First-principles data

We ran vdW-DF-cx on In3AlP4 (space group Cm) (-0.8% uniaxial strain along [001]) and found that its mean atomic volume is 24.6 Å3/atom.
When Ag<sub>2</sub>LiScCl<sub>6</sub> (space group Fm-3m, #225) (at 1.5 GPa) is calculated with r2SCAN, the mean atomic volume is 22.1 Å3/atom.
Experiment gives NbP (I41md) a bulk modulus of 207 GPa (synchrotron XRD in a diamond anvil cell). When NbP (space group I4<sub>1</sub>md, #109) is calculated with PBEsol, the bulk modulus K is 203 GPa.
When a 2D sheet of BiVTe<sub>3</sub> (on the lattice of BiSbTe3) is calculated with r2SCAN+D3(BJ), the magnetic moment per atom is 0.40 Bohr magnetons per atom.